## Ti4C3N (Pm-3m)
DFT (r2SCAN) results
theoretical E_gap: 0.0 eV

## Sr3HfNb2O9 (strontium hafnium niobium oxide) (C2/c)
DFT (r2SCAN) results
net spin moment: 0.0 Bohr magnetons per atom

## TlAuCl2 (thallium gold chloride) (I4/mcm)
hybrid DFT (HSE06) results
theoretical smallest direct band-gap energy E_g,dir: 1.92 eV

## LiMo2O4 (lithium molybdenum oxide) (P4_122)
a test of r²SCAN+U's magnetic order (no splitting calculated) results
mean AM spin splitting at the HSE06 level: 0.000 eV

## LiB3C (Pnma)
DFT (r2SCAN) results
enthalpy of formation: -0.2 eV per atom

## TlAgP2S6 (P-31c)
hybrid DFT (HSE06) results
theoretical E_gap: 1.1 eV

## distorted perovskite strontium hafnium sulfide
DFT (r2SCAN) results
ρ: 5.17 g/cc
decomposition energy (negative if stable): 7 meV per atom
E_coh: 5.49 eV per atom

## Tl2Cd3Te4 (C2/c)
r²SCAN+rVV10 results
net spin moment: 0.0 Bohr magnetons per atom

## BaZnAsF (P4/nmm)
r²SCAN+rVV10 results
elastic shear modulus: 33 GPa
elastic modulus: 83 GPa

## Tl3SbS4 (I-43m)
HSEsol results
net spin moment: 0.0 Bohr magnetons per atom

## YRh4Si4 (I4/mmm)
DFT (r2SCAN) results
mean atomic volume: 15 Å3/atom

## CaTi2O4 (calcium titanium oxide) (Cmcm)
a test of r²SCAN+U's magnetic order (no splitting calculated) results
mean AM spin splitting at the HSE06 level: 0.000 eV

## Ba2DySbO6 (Fm-3m)
DFT (PBE) results
enthalpy of formation: -2.7 eV per atom

## Ba2CrNbO6 (barium chromium niobium oxide) (R-3m)
DFT (r2SCAN) results
enthalpy of formation: -3.0 eV per atom

## L21 Co2TiAl
DFT (PBE) results
net spin moment: 0.2 Bohr magnetons per atom
lab value: saturation moment per atom 0.1875 μB (5 K, SQUID magnetometry)

## SrBeSiO4 (P63)
DFT (r2SCAN) results
mean atomic volume: 12 Å3/atom

## Ti-Ni-Al compound Ti3Ni7Al5 (R3m)
DFT (PBE) results
enthalpy of formation: -0.6 eV per atom

## Pd-Au-Pb compound PdAuPb (Pnma)
DFT (r2SCAN) results
ρ: 14.32 g/cc
E_coh: 3.56 eV per atom
DOS at the Fermi level: 0.377 per eV per atom

## Cr2OsO6 (chromium osmium oxide) (P4_2/mnm)
DFT (r2SCAN) results
ρ: 7.15 g/cc
E_coh: 5.45 eV per atom
DOS at the Fermi level: 0.05 per eV per atom

## Na3Cu2As2 (sodium copper arsenide) (Pm)
DFT (r2SCAN) results
remark: the magnetic order is undecided
net spin moment: 0.0 Bohr magnetons per atom

## α-ThSi2-type lanthanum digermanide (I4_1/amd)
DFT (r2SCAN) results
Ge p partial density of states at the Fermi level: 0.144 per eV per atom of any kind

## K3BeF5 (potassium beryllium fluoride) (I4/mcm)
r²SCAN+rVV10 results
theoretical E_gap: 7.4 eV

## calcium hexafluorozirconate (P2_1/m)
r²SCAN+rVV10 results
decomposition energy (negative if stable): -7 meV per atom

## YPtP (yttrium platinum phosphide) (P6_3/mmc)
the RPA on formation and cohesion (on PBEsol's orbitals) results
ACFDT-RPA formation energy: -1.42 eV per atom

## Fe3Al3O8 (R-3m)
DFT (PBE) results
ρ: 4.44 g/cc
decomposition energy (negative if stable): 96 meV per atom
E_coh: 5.62 eV per atom
DOS at the Fermi level: 0.25 per eV per atom

## lithium thioantimonite (R3c)
DFT (r2SCAN) results
enthalpy of formation: -1.1 eV per atom

## Ca2MgN2 (I4/mmm)
r²SCAN+rVV10 results
net spin moment: 0.0 Bohr magnetons per atom

## magnesium cobalt sulfide (Fd-3m)
DFT (r2SCAN) results
enthalpy of formation: -0.8 eV per atom

## tin(II) metaphosphate (C2)
DFT (PBE) results
net spin moment: 0.0 Bohr magnetons per atom

## Na6VI8 (sodium vanadium iodide) (Fm-3m)
PBEsol+DMFT at 600 K, paramagnetic results
maximum DMFT instantaneous local moment √⟨m_z²⟩: 3.11 Bohr magnetons
DMFT long-time local moment along one axis in the paramagnetic state, maximum over sites: 3.0 Bohr magnetons

## NiZr4S8 (nickel zirconium sulfide) (P3m1)
DFT (r2SCAN) results
ρ: 4.16 g/cc
decomposition energy (negative if stable): 23 meV per atom
E_coh: 5.58 eV per atom
DOS at the Fermi level: 0.18 per eV per atom

## LiYPt2P2 (P-3m1)
DFT (r2SCAN) results
elastic shear modulus: 45 GPa
elastic modulus: 122 GPa